DFT results

HSE06 gives Sr2Zr3O8 (C2/m) a calculated lowest direct bandgap of 5.760 eV and a hole eff. mass (directional harmonic avg.) of 2.138 m_e.
MACE-MPA-0 (machine-learned potential) predicts that ZrAlNi6 (P4/mmm) has a bulk modulus B of 175 GPa.
SevenNet-l3i5 (machine-learned potential) gives Ag2InNi2Pd (P3m1, #156) (remark: without LO-TO splitting) a top zone-centre optical mode of 185 cm⁻¹.
r2SCAN+D3(BJ) gives C4H4GaI3N2 (P-1) (-3.6% biaxial strain in the (010) plane, other dimensions held) a ⟨dNN⟩ of 1.492 Å, a min. C–1NN distance of 1.081 Å and a maximum distance from C to its first-shell neighbors of 1.082 Å.
N12 gives C16H10HgN4O2 (P-1) a hole eff. mass (directional harmonic avg.) of 2.000 m_e.
PBEsol predicts that lead zirconium oxide (P2_1/m, #11) ([010] axis strained by +2.4%, remaining dimensions unchanged) has a strain energy Es of 4.063 meV per atom and a uniaxial stress (+ tensile, − compressive) of 4.255 GPa.
r2SCAN gives Ag2AlH5 (P4/mmm, #123) (lattice fixed to that of Na2AlH5) a ⟨dNN⟩ of 1.942 Å and an average Ag-site bond length (10 nearest neighbors) of 2.564 Å.
r2SCAN gives Ge2Li2Te3 (C2/m, #12) an enthalpy of formation of -0.43 eV atom⁻¹.
HSE06 gives BaCuLuS2Te (Cmcm, #63) a calculated band-gap energy of 1.21 eV.
LDA gives CH7F5N6O2S (P-1) (at 3 GPa) (remark: doubtful) an average electron effective mass of 8.97 m_e.
r2SCAN gives Gd2Pd6In (P-3m1) (+0.75% uniaxial strain along [0001]) a magnetic moment per atom of 1.60 μB/atom.
WC predicts that SrMn2Al9 (P6/mmm) has a magnetic moment per atom of 0.23 μB/atom.
HSEsol gives PtSTe (F-43m, #216) a calculated band-gap energy of 1.06 eV.
AM05 gives VPd3 (Pm-3m) (+0.5% biaxial strain in the (001) plane) a magnetic moment per atom of 0.31 μB/atom.
PBEsol predicts that CCrWZr (P-6m2, #187) has a cell volume per atom of 13.4 Å³/atom.
rev-vdW-DF2 gives In2ZrCl6 (P-31m) (at 3 GPa) a calculated lowest direct bandgap of 1.677 eV.
LDA+SOC gives NbPt2 (Immm) a density of electronic states g(E) within roughly 0.2 eV on either side of the Fermi level of 0.566 states/eV per atom and an average electron speed at the Fermi level of 5.753 10⁵ m/s.
PBEsol predicts that F6MgMo (P-31c, #163) (-0.8% (0001) biaxial strain) has a magnetic moment per atom of 0.25 μB/atom.
PBEsol gives tetragonal cesium superoxide (+2.4% (001) biaxial strain) (remark: without LO-TO splitting) a top zone-centre optical mode of 1190 cm⁻¹. Experimentally, unstrained CsO2 (I4/mmm) has a highest zone-centre phonon of 1134 cm⁻¹ (powder, 295 K, Raman).
PBEsol gives MgHg2Zn3Te6 (Pmm2) (at 4 GPa) a hole eff. mass (directional harmonic avg.) of 0.168 m_e.
PBEsol gives CrMo4Si3 (I4/mcm, #140) (-1% (100) biaxial strain) a density of electronic states g(E) within roughly 0.4 eV on either side of the Fermi level of 0.682 states/eV per atom, a strain energy Es of 4.019 meV per atom and an average in-plane stress (tensile positive) of -4.773 GPa.
vdW-DF3-opt1 predicts that phosphorus (P4_2/mnm, #136) has a cell volume per atom of 17.4 Å³/atom. When P (Cmce) is measured, the volume is 19.03 Å³/atom (293 K, diffraction).
r2SCAN gives CoCrMn14 (P4/mmm, #123) (under 16 GPa) a cell volume per atom of 10.0 Å³/atom.
r2SCAN predicts that InN4ScY2 (Pmmm, #47) has a cell volume per atom of 13.5 Å³/atom.
LDA gives AuCNO (R-3, #148) (remark: doubtful) a hole eff. mass (directional harmonic avg.) of 3.068 m_e.
LDA gives BiGeTe2Zr2 (P-4m2, #115) a cell volume per atom of 22.7 Å³/atom.
PBEsol predicts that CaH5Ti (Imma, #74) has an enthalpy of formation of -0.19 eV atom⁻¹.
Stillinger-Weber (force field) gives Cd2S2Se3TeZn4 (Cm, #8) ([001] axis strained by +2%, remaining dimensions unchanged) a strain energy Es of 3.571 meV per atom and a uniaxial stress (+ tensile, − compressive) of 2.304 GPa.
rVV10 gives C10H20N6NiO8S2 (P-1, #2) (under 0.5 GPa) a maximum distance from S to its first-shell neighbors of 1.734 Å and a volume change of -2.185 %.
PBEsol gives C4Hf3Mo (I4/mmm, #139) a density of electronic states g(E) within roughly 0.2 eV on either side of the Fermi level of 0.346 states/eV per atom, a Hill-averaged shear modulus GH of 198.9 GPa, a Young's modulus (Voigt–Reuss–Hill average) of 480.4 GPa, an elastic modulus C11 of 601.1 GPa, an elastic modulus C12 of 113.0 GPa and an elastic modulus C13 of 114.1 GPa.
r2SCAN predicts that CdMgS4Zn2 (R3m, #160) (-0.75% (0001) biaxial strain) has a calculated lowest direct bandgap of 2.165 eV.
revPBE0 predicts that GdLiS2 (R-3m) (on the lattice of GdInS2) has a magnetic moment per atom of 1.75 μB/atom.